crystal & space group & case & functional & remark & result & lab value \\
\hline
TiSTe & P3m1 & - & rVV10 & - & formation energy per atom -1.0 eV/atom & - \\
ordered CdS$_{0.5}$Te$_{0.5}$ & P3m1 & - & Stillinger-Weber (force field) & - & Voigt–Reuss–Hill shear modulus 26.17 GPa; Hill-averaged Young's modulus 66.59 GPa; elastic constant C$_{11}$ 81.08 GPa; elastic constant C$_{12}$ 31.33 GPa; elastic constant C$_{13}$ 29.95 GPa; elastic constant C$_{33}$ 94.60 GPa & - \\
ZrHfCN & Cm & +2% biaxial strain in the (010) plane & CHGNet 0.3.0 (machine-learned potential) & - & average volume per atom 13 Å³/atom & - \\
CaB6 & Pm-3m & on the lattice of LaB6 & PET-OMAD-S (machine-learned potential) & - & bulk modulus B$_{0}$ 123 GPa & unstrained CaB6 (Pm-3m): bulk modulus = 170 GPa (powder, synchrotron XRD in a diamond anvil cell at room temperature) \\
lanthanum nickel silicide (La$_{2}$NiSi$_{3}$) & P$\bar{6}$m2 & - & DFT-PBEsol & - & formation energy per atom -0.7 eV/atom & - \\
lead strontium hafnium oxide (PbSrHf$_{2}$O$_{6}$) & Pmm2 & - & SevenNet-l3i5+D3(BJ) (machine-learned potential) & - & lowest optical-branch frequency at the BZ center (negative for an imaginary mode) 46.86 1/cm & - \\
lithium zirconium molybdenum oxide (Li$_{2}$ZrMoO$_{4}$) & P$\bar{6}$m2 & +3% biaxial strain in the (0001) plane & MACE-MPA-0 (machine-learned potential) & - & average volume per atom 11 Å³/atom & - \\
intermetallic RuRhTi$_{2}$ & P4/mmm & on the lattice of RuRhAl2 & DFT-r2SCAN & - & average DOS within approximately ±0.2 eV of the Fermi level 0.656 states/eV per atom; average Fermi velocity 4.472 10⁵ m/s & - \\
Pt3NiGeSi3 & Pm & - & revTPSS & - & average DOS within approximately ±0.2 eV of the Fermi level 0.288 states/eV per atom & - \\
Bi$_{4}$AsO$_{4}$Br & C2/m & - & SevenNet-0 (machine-learned potential) & - & average volume per atom 20 Å³/atom & - \\
NbW2Ge3Si3 & I4mm & +2% biaxial strain in the (100) plane, other dimensions held & DFT-PBEsol & - & average DOS within approximately ±0.2 eV of the Fermi level 0.268 states/eV per atom; mean in-plane stress σ$_{∥}$ (positive = tensile) 8.381 GPa & - \\
Ga$_{4}$N$_{3}$Sb & P3m1 & at 2 GPa & GFN1-xTB (tight binding) & - & average volume per atom 15 Å³/atom & - \\
Sn$_{4}$Si$_{4}$C$_{5}$Ge$_{3}$ & P3m1 & +2.4% biaxial strain in the (0001) plane, other dimensions held & r2SCAN+rVV10 & - & average DOS within approximately ±0.4 eV of the Fermi level 0.142 states/eV per atom & - \\
PbSn & R-3m & +1.5% biaxial strain in the (10-10) plane & DFT-PBE & - & theoretical E$_{gap}$ 0.0 eV & - \\
BiTiO3 & R-3c & - & DFT-r2SCAN & - & formation energy per atom -2.2 eV/atom & - \\
anti-Ruddlesden-Popper Ca$_{4}$Sb$_{2}$O & - & - & DFT-PBEsol & - & average volume per atom 25 Å³/atom & volume = 25.53 Å³/atom (diffraction) \\
copper indium aluminum oxide (Cu$_{2}$InAlO$_{4}$) & C2/m & -1% uniaxial strain along [100] & DFT-PBE & - & E(ε) − E(0) 1.039 meV per atom; uniaxial stress (+ tensile, − compressive) -2.673 GPa & - \\
lithium tantalum niobium oxide (Li$_{2}$TaNbO$_{6}$) & R$\bar{3}$ & - & DFT-PBEsol & - & elastic constant C$_{13}$ 104.9 GPa; elastic constant C$_{33}$ 285.4 GPa; elastic constant C$_{44}$ 111.4 GPa; Poisson's ratio (Hill) 0.227; longitudinal wave velocity of the polycrystalline aggregate 6.835 km/s; S-wave velocity of the polycrystalline material 4.062 km/s & - \\
LiMnNbO4 & P4322 & - & HSE03 & not the ground state & theoretical E$_{gap}$ 3.0 eV & - \\
SnPbSSe & - & nanosheet & DFT-PBE & - & hole effective mass m$_{h}$* harmonically averaged over directions 0.200 m0 & - \\
Y4Sc2InGaN8 & Cm & -1.2% biaxial strain in the (001) plane & DFT-PBE & - & theoretical E$_{g}$ (direct) 0.826 eV & - \\
platinum palladium cobalt silicide (Pt$_{2}$PdCoSi$_{4}$) & Pm & - & DFT-PBE & - & density 9.684 g/cm3; mean distance to the closest neighbouring atom 2.374 Å; lattice parameter a 5.459 Å; b-axis length 3.509 Å; c-axis length 5.978 Å; lattice parameter β (conventional cell) 90.48 degrees & - \\
WMo3S4Se4 & P3m1 & -1% biaxial strain in the (0001) plane & GFN1-xTB (tight binding) & doubtful: it relaxed to a cell whose proportions differ from the given one's by over 8% & average volume per atom 18 Å³/atom & - \\
α-W & - & - & DFT-PBE & - & elastic constant C$_{44}$ 154.0 GPa; Poisson's ratio (Hill) 0.283; longitudinal wave velocity of the polycrystalline aggregate 5.225 km/s; S-wave velocity of the polycrystalline material 2.873 km/s; Debye temperature (elastic) 378.1 K & C44 = 152 GPa (cubic, single crystal), Poisson's ratio = 0.28 (bulk), longitudinal speed of sound = 5220 m/s (298 K, annealed), transverse speed of sound = 2870 m/s (bcc), Debye temperature = 400 K (compiled low-temperature limit) \\